Calculated properties

Within DFT-PBE, O6Si2Ti [C222] (uniaxial [010] strain of -1.6%) is found to have a calculated band gap of 4.1 eV.
Within DFT-r2SCAN, CHfMo5N5 [P3m1] is found to have a calculated band gap of 0.0 eV.
Within PBE+D3(BJ), NbReSSe3 [P3m1] is found to have a calculated band gap of 0.0 eV.
CsCl-type CaHg [Pm-3m] was studied in DFT (LDA), where its calculated band gap equals 0.0 eV. Experimentally, it has a band gap of 0 eV (B2 (CsCl type), a metal, no gap).
Within HSE06@PBE, ordered KTa0.5Nb0.5O3 [P4mm] (+0.8% biaxial strain parallel to (001)) is found to have a calculated band gap of 3.4 eV. In the lab, unstrained KTa0.5Nb0.5O3 (alloy) shows a band gap of 3.6 eV.
Within PW91, a sheet of WMoS4 is found to have a calculated band gap of 1.7 eV.
Within DFT (LDA), wurtzite AlN [P63mc] (-1% uniaxial strain along [11-20]) is found to have a calculated band gap of 4.7 eV. In experiments on unstrained AlN (2H, P63mc), the band gap is 6.2 eV (300 K).
B3N2As [P63/mmc] (on the lattice of B3N2P) was studied in rev-vdW-DF2 (remark: doubtful: the gap is so narrow that the bands may be crossed or inverted), where its calculated band gap equals 0.1 eV.
Within DFT (LDA), alpha-O8P2Sr3 (uniaxial [11-20] strain of -1%) is found to have a calculated band gap of 5.5 eV.
Within PBE0@PBE, ordered SnSe1.25S0.75 [P3m1] is found to have a calculated band gap of 2.0 eV.
Within DFT-HSE06, AsClCuGa [I212121] (-0.8% biaxial strain parallel to (100)) is found to have a calculated band gap of 1.3 eV.
Within HSE06@PBE, Al3AsGa3P5 [P1] (+4.5% shear deformation between [100] and [001]) is found to have a calculated band gap of 1.9 eV.
Within DFT-r2SCAN, GaGe2SbTe5 [P3m1] (uniaxial [0001] strain of +1.2%) is found to have a calculated band gap of 0.0 eV.
Within PBE0@PBE, Li8HfO6 [R-3] (+2.4% biaxial strain in the (11-20) plane) is found to have a calculated band gap of 7.8 eV.
brannerite CdO6V2 (ε_biax = +3% in the (010) plane, all other strains zero) was studied in revPBE, where its calculated band gap equals 2.3 eV.
F3PY2 [Cmmm] was studied in HSE06@PBE, where its calculated band gap equals 1.9 eV.
Ge3SiO8 [P2] (+1% biaxial strain in the (001) plane) was studied in PBE0@PBE, where its calculated band gap equals 5.1 eV.
Within DFT-PBE, Mn3NiO [P4/mmm] is found to have a calculated band gap of 0.0 eV.
Within GW (G0W0 from PBEsol), wurtzite AlSb (-4.5% biaxial strain parallel to (0001)) is found to have a calculated band gap of 1.2 eV. Experimentally, unstrained AlSb (F-43m) has a band gap of 1.6 eV.
TaCuAl2 [I-4m2] was studied in DFT-PBEsol, where its calculated band gap equals 0.0 eV.
AsB4NP2 [Amm2] (pressure: 4 GPa) was studied in DFT-r2SCAN, where its calculated band gap equals 0.1 eV.
Within DFT-PBEsol, ordered Mg0.25Zn0.75O [Cm] (ε = +3% along [001], all other strain components zero) is found to have a calculated band gap of 1.1 eV. Experiment gives Mg0.25Zn0.75O (alloy, P63mc) a band gap of 3.83 eV (film, optical absorption).
Within HSE06@PBE, MoSSe [P-3m1] is found to have a calculated band gap of 1.0 eV. When MoSSe (P3m1) is measured, the optical gap is 1.68 eV (film, 1 layer, photoluminescence).
BaO6PbTi2 [Amm2] (fixed BaPbZr2O6 cell) was studied in PBEsol+U, where its calculated band gap equals 2.8 eV.